crystal; symmetry; case; method; remark; result; experiment
MgLaCuP2; P3m1; -1.6% biaxial strain in the (11-20) plane; GGA-PBEsol; -; theoretical direct gap Eg,dir 1.096 eV; -
Na2TlInF6; R3; +4.5% shear strain between [0001] and [11-20]; MS0; -; theoretical direct gap Eg,dir 4.588 eV; -
InPOS3; P1; -; HSE; -; theoretical direct gap Eg,dir 3.929 eV; -
KAuF4; I4/mcm; -; HSE; -; theoretical direct gap Eg,dir 4.775 eV; -
In6GaSb2As5; R3m; -; r2SCAN0; -; theoretical direct gap Eg,dir 0.591 eV; -
Cs3RbAu4; Pm-3m; -; B3PW91; -; theoretical direct gap Eg,dir 2.886 eV; -
LaSc2In2N5; Imm2; -; mBEEF; -; theoretical direct gap Eg,dir 1.364 eV; -
gray Se; -; -1% biaxial strain in the (0001) plane; HSE06+D3(BJ); -; theoretical direct gap Eg,dir 1.701 eV; unstrained Se (P3221): smallest direct gap 1.95 eV (at an unstated temperature)
BClBrI; P21/m; at 1 GPa; HSE06+D3; -; theoretical direct gap Eg,dir 4.479 eV; -
Mg2Cd2ZnTe5; I-4m2; -; TPSSh; -; theoretical direct gap Eg,dir 2.089 eV; -
Y3NO3; R-3m; -; r²SCAN; -; theoretical direct gap Eg,dir 2.564 eV; -
Li4NCl; R-3m; +0.5% biaxial strain in the (0001) plane; DFT-LDA; -; theoretical direct gap Eg,dir 2.008 eV; -
Y2S2Se; Immm; +2.25% shear strain between [010] and [100]; GGA-PBEsol; -; theoretical direct gap Eg,dir 2.098 eV; -
famatinite-type Cu3AsSe4; -; -0.8% uniaxial strain along [001]; HISS; doubtful; theoretical direct gap Eg,dir 0.972 eV; unstrained Cu3AsSe4 (I-42m): band gap 0.88 eV (298 K)
MgCdSi2P4; I-4; +2.4% biaxial strain in the (001) plane, other dimensions held; HLE17; -; theoretical direct gap Eg,dir 2.321 eV; -
MgGeO3; R32; -; evGW@r2SCAN; -; theoretical direct gap Eg,dir 6.527 eV; MgGeO3 (Pbca): optical gap 5.68 eV (polycrystal, 295 K, diffuse reflectance)
LaYO2H2; P-4m2; -; DD-RSH-CAM; -; theoretical direct gap Eg,dir 5.673 eV; -
ZnSnP2; P-4m2; -0.8% biaxial strain in the (001) plane; CAM-B3LYP; -; theoretical direct gap Eg,dir 3.974 eV; unstrained ZnSnP2 (chalcopyrite, I-42d): band gap 1.45 eV
Na3Nb2BiO9; P-3m1; -; LAK; -; theoretical direct gap Eg,dir 2.582 eV; -
BeCd4Se5; I-4; -; HSE; -; theoretical direct gap Eg,dir 1.954 eV; -
Mg3ZnSeTe3; Cm; -; HSEsol; -; theoretical direct gap Eg,dir 2.435 eV; -
Sc2InAlN4; P2/m; +3.6% uniaxial strain along [100], other dimensions held; DD-RSH-CAM; -; theoretical direct gap Eg,dir 2.932 eV; -
Pb2Mn2S3Te; Pm; -; HSE; -; "theoretical direct gap Eg,dir 2.204 eV; largest single-site spin moment (m_max) 4.435 μ_B"; -
NaIF6; R-3; -; HSE; doubtful: it relaxed to a cell whose proportions differ from the given one's by over 8%; theoretical direct gap Eg,dir 5.458 eV; -
CdAlSbTe; R3m; -; HSE; -; theoretical direct gap Eg,dir 1.683 eV; -
Hf3SnS8; P2; -; GW (G0W0@HSE06); -; theoretical direct gap Eg,dir 1.509 eV; -
Ga4NP3; Amm2; -; HSE12; -; theoretical direct gap Eg,dir 0.221 eV; -
Al2NP; Pmc21; -4.5% uniaxial strain along [010], other dimensions held; B3LYP; -; theoretical direct gap Eg,dir 2.381 eV; -
Ge3S5Se; Cm; +3% biaxial strain in the (001) plane; DSH; -; theoretical direct gap Eg,dir 1.335 eV; -
zinc blende MgTe; -; +2.25% shear strain between [001] and [110]; DFT-LDA; -; theoretical direct gap Eg,dir 2.109 eV; unstrained MgTe (F-43m): band gap 3.6 eV
Mg2PN3; Cmc21; -; HSE; -; theoretical direct gap Eg,dir 5.844 eV; -
In2LuAlS6; R3; on the lattice of Y2LuAlS6; DD-RSH-CAM; -; theoretical direct gap Eg,dir 2.462 eV; -